Computed values

* La2VPt3Si4 (P-4m2), Si-site Zn (site 2 of 3), site fraction 1/16: PBEsol (remark: doubtful) net spin magnetisation per cell 4.492 μB
* SnGeZrF8 (Cm): LDA (remark: doubtful: it includes the strain energy of another functional's geometry) alloy formation enthalpy from the C2/m parent compounds Ge2ZrF8 and Sn2ZrF8 -0.663 meV per atom
* CuIn2 (Fm-3m): LDA K0 74 GPa
* GaAlTeSe (P3m1), neutral missing Se atom (site 1 of 4), 48-site supercell, all Δμ = 0 relative to the elemental phases: optB88-vdW (remark: doubtful: it includes the strain energy of another functional's geometry) energy of formation 2.84 eV
* SrLaNiO4 (100) (I4mm), 9.5 Å thick: PBEsol average DOS within approximately ±0.2 eV of the Fermi level 0.267 states/eV per atom, largest atomic spin magnetic moment 0.980 μB
* BaAgZn2 (11-20) (R3m), 11.2 Å thick: HSE06 average DOS within approximately ±0.2 eV of the Fermi level 0.596 states/eV per atom
* TiVO4 (P2_1/m): HSE06 volume per atom 15.9 Å^3/atom
* Sc3BiTe2 (I4/mmm), (110) surface, 8.8 Å film: HSE06 computed Eg 0.00 eV
* CrAl8 (I4/mmm): LDA magnetic moment 0.24 μB per atom
* Ag2ZnF5 (Cmcm): PBEsol K0 47 GPa
* indium arsenate (100) (I4_1/amd), 10.3 Å thick: r2SCAN CBM depth below vacuum 5.72 eV
* Pb7S3Se4 (C2/m): PBEsol (remark: without LO-TO splitting) top zone-centre optical mode 209 1/cm
* Y2Sc3InN6 (Pm), neutral In on the Sc site (site 2 of 3), 24-site supercell, all Δμ = 0 relative to the elemental phases: LAK (remark: doubtful: it includes the strain energy of another functional's geometry) energy of formation 4.29 eV
* Pd7PtSn (Fmm2): r2SCAN formation enthalpy -0.24 eV per atom
* MoPt3 (110) (Pmmm), 4.5 Å thick: PBEsol average DOS within approximately ±0.2 eV of the Fermi level 0.957 states/eV per atom
* Ti4CoPd (P4/mmm): PBEsol transverse wave speed cT in a polycrystalline solid 2.981 km/s, θD from elastic constants 406.6 K
* CuBS2 (I-42d), Au substituting for Cu, 1 in 8: PBEsol computed maximum gap around the Fermi energy 1.666 eV, computed highest occupied to lowest unoccupied eigenvalue gap 1.666 eV [measured: CuBS2 (I-42d): optical gap = 3.61 eV (at an unstated temperature, by diffuse reflectance, on a powder)]
* HfZrPtS6 (P3m1), neutral missing S atom (site 6 of 6), 36-site supercell, all Δμ = 0 relative to the elemental phases: PET-OMat-S+D3(BJ) (machine-learned potential) energy of formation 3.75 eV
* arsenic monosulfide (P2_12_12_1), S-site O (site 1 of 2), site fraction 1/16: r²SCAN+D3(BJ) lattice parameter a 5.525 Å, length of lattice vector b 8.346 Å, unit-cell parameter c 9.531 Å, average distance from the impurity site to the 2 nearest atoms 1.821 Å, relative change in mean atomic volume -0.970 %
* Ti2Co3Si (P63/mmc), (10-10) surface, 12.4 Å film: optB88-vdW computed Eg 0.00 eV
* ScHfIr2 (P4/mmm), Ta substituting for Sc, 1 in 8: HSE06 substitutional energy 1.86 eV
* MgSnFeF6 (100) (C2), 10.5 Å thick: r²SCAN+rVV10 largest atomic spin magnetic moment 3.518 μB
* KLaSSe (R3m): GAM (remark: doubtful: it includes the strain energy of another functional's geometry) formation enthalpy -1.61 eV per atom
* YPdGa (Pnma): SOGGA (remark: doubtful: it includes the strain energy of another functional's geometry) formation enthalpy -0.91 eV per atom